Compound; Symmetry; System; Functional; Remark; Computed Eg [eV]; measured
monoclinic Na2LiCa6N3S3; C2/m; -; DFT (r2SCAN); -; 1.3; -
cubic TaNi7; Fm-3m; -; PBEsol+SOC; -; 0.0; -
MgCd2S3; P3m1; -; HSE06@PBE; -; 2.5; -
B6PN3Sb2; P3m1; -; hybrid DFT (HSE06); -; 0.0; -
orthorhombic AuTaS3; Cmcm; -; hybrid DFT (HSE06); doubtful; 0.4; -
trigonal Zr2VS4Se2; P3m1; P = 4 GPa; HSE06+D3(BJ); -; 0.0; -
BiSe2; C2/m; -0.75% biaxial strain in the (001) plane; HSE06+D3(BJ); -; 1.2; -
rhombohedral InTlF6; R-3; -; DFT (LDA); doubtful: it relaxed to a cell whose proportions differ from the given one's by over 8%; 2.6; -
tetragonal Cd5SSe3Te; I4mm; -; hybrid DFT (HSE06); -; 0.0; -
Ti3Ir4; I4/mmm; -; DFT (PBEsol); -; 0.0; -
TaPdNi2; P4/mmm; on the lattice of TaFeNi2; MS1; -; 0.0; -
C40 TaSi2; P6422; +1.5% biaxial strain in the (0001) plane; PBEsol+SOC; -; 0.0; unstrained TaSi2 (P6422): band gap = 0 eV (a metal, no gap)
monoclinic Hf4VMoN4; Cm; -; DFT (r2SCAN); -; 0.0; -
cubic IrRhZnGa; F-43m; -; PBEsol+DMFT; -; 0.0; -
rhombohedral Ga7NP3As3; R3m; -; DFT (r2SCAN); -; 0.0; -
monoclinic La8P4Se2S; C2/m; -; SCAN+rVV10; -; 0.0; -
trigonal Ni2Cu7Sn3; P3m1; -; vdW-DF-cx; -; 0.0; -
tetragonal CClN; I4mm; P = 1.5 GPa; MS2; -; 5.7; -
monoclinic Ag2CdSnSe3Te; Cm; -; B1WC; doubtful: the gap is so narrow that the bands may be crossed or inverted; 0.1; -
monoclinic InAl2GaSb3As; Pm; -; HLE17; -; 0.0; -
rhombohedral Mg3Y4Sn; R-3m; -2.4% [11-20] uniaxial strain, lateral dimensions fixed; hybrid DFT (HSE06); -; 0.0; -
Mg7Se6Te; R3m; -; hybrid DFT (HSE06); -; 2.3; -
tetragonal Zr2NiGa; P4/mmm; -; DFT (r2SCAN); -; 0.0; -
cubic Ca3CoO; Pm-3m; parallel (FM) spin order; HISS; -; 0.0; -
monoclinic Zr6MoWN12; Cm; uniaxially strained by +1.5% along [010]; DFT (r2SCAN); -; 1.8; -
SiF4; I-43m; -; DD-r²SCANH; -; 15.6; -
monoclinic TaMo3Se6Te2; Cm; uniaxially strained by +2% along [100]; HSE06+D3(BJ); -; 0.0; -
4H-Ge; -; +1.5% shear deformation between [11-20] and [1-100]; LDA (VWN); -; 0.0; -
cubic KTaN2; Fd-3m; -; DD-r²SCANH; -; 2.8; KTaN2 (Pbca): band gap = 2.5 eV (powder, diffuse reflectance)
orthorhombic ZrBr2Cl; Amm2; -; HSE06+D3; -; 1.2; -
monoclinic C6H8N2O2; P21/c; -; HSE06+D3(BJ); -; 3.1; -
monoclinic Cd4GeSiO8; P2/m; -; hybrid DFT (HSE06); -; 2.4; -